| Formula | Space group | System | Theory | Remark | Volume [Å³ per atom] | measured |
|---|---|---|---|---|---|---|
| ScAg2Ga | P4/mmm | - | optB88-vdW | - | 18.8 | - |
| B2AsSb | P-4m2 | -0.75% uniaxial strain along [001] | DFT (PBEsol) | - | 15.6 | - |
| tetragonal AlNbO4 (aluminum niobium oxide) | I-4m2 | biaxial ε∥ = +2%, (001) plane | DFT (r2SCAN) | - | 11.6 | - |
| tetragonal Sc2PN | P4/mmm | at a pressure of 4.5 GPa | hybrid DFT (HSE06) | - | 14.7 | - |
| orthorhombic As2SSe2 | Immm | - | DFT (r2SCAN) | - | 22.2 | - |
| MgZn3Se2Te2 | Pm | - | DFT (PBEsol) | - | 26.1 | - |
| Sc2GeSe4 | R-3m | - | rVV10 | - | 26.4 | - |
| antiperovskite Sr3NSb | Pm-3m | - | DFT (PBEsol) | - | 27.0 | - |
| PbSnO3 | R-3 | at 3 GPa | DFT (PBEsol) | - | 15.3 | PbSnO3 (Fd-3m) at ambient pressure: volume = 15.39 Å³/atom (diffraction) |
| Cu3Te2 | P-3m1 | - | PET-OMAD-S (machine-learned potential) | - | 19.0 | - |
| Ba3SrBi2O | Immm | - | HSE12+SOC | - | 35.6 | - |
| HfV3CN3 | Amm2 | - | DFT (PBEsol) | - | 9.4 | - |
| tetragonal ordered In0.8Al0.2P0.8As0.2 | I-4m2 | - | DFT (r2SCAN) | - | 25.1 | - |
| Cu2SiSe3 | Cmc21 | - | PET-OMat-S (machine-learned potential) | - | 21.3 | - |
| trigonal ordered In0.25Ga0.5Al0.25Sb | P3m1 | - | PET-MAD-S 1.6 (machine-learned potential) | - | 30.5 | - |
| tetragonal TiPt6Pd intermetallic | P4/mmm | at a pressure of 15 GPa | EAM (force field) | - | 14.4 | - |
| Ba3SrO3 | R3m | - | DFT (r2SCAN) | - | 30.4 | - |
| 2H-YCuO2 | P63/mmc | - | PET-OMat-S+D3(BJ) (machine-learned potential) | - | 15.2 | - |
| tetragonal Ag2LaSi2 (silver lanthanum silicide) | P4/mmm | - | LAK | - | 20.9 | Ag2LaSi2 (I4/mmm): volume = 19.63 Å³/atom (diffraction) |
| RbIO3 | Pmn21 | - | DFT (r2SCAN) | - | 18.7 | RbIO3 (Pm-3m): volume = 18.47 Å³/atom (diffraction) |
| MgZnSb2O7 | C2 | - | r2SCAN+D3(BJ)-ATM | - | 13.6 | - |
| ScMn2Si2 | I4/mmm | - | DFT (r2SCAN) | - | 14.7 | - |
| ReFePd | P3m1 | - | PET-OMat-S (machine-learned potential) | not the ground state | 13.5 | - |
| Sc2RhZn | P4/mmm | - | r2SCAN+rVV10 | - | 17.3 | - |
| tetragonal Mg2YSi2 (magnesium yttrium silicide) | P4/mmm | biaxial ε∥ = +0.8%, (001) plane | DFT (r2SCAN) | - | 20.4 | - |
| orthorhombic NbRuMo2 intermetallic | Imm2 | - | optB88-vdW | - | 16.0 | - |
| orthorhombic VCu intermetallic | Cmmm | - | DFT (r2SCAN) | - | 12.5 | - |
| trigonal ordered Ga0.5Al0.5N | P3m1 | biaxial ε∥ = -2.4%, (10-10) plane | DFT (PBEsol) | - | 10.6 | - |
| rhombohedral Sr2PtNi3 intermetallic | R-3m | - | DFT (PBEsol) | - | 17.0 | - |
| cubic perovskite BaNbO3 | Pm-3m | - | vdW-DF-cx | - | 13.7 | volume = 13.18 Å³/atom (diffraction) |
| cubic ScPdAs (scandium palladium arsenide) | F-43m | - | MS2 | - | 18.8 | - |
| Cs2AgCl | R3m | - | MACE-MPA-0 (machine-learned potential) | - | 50.0 | - |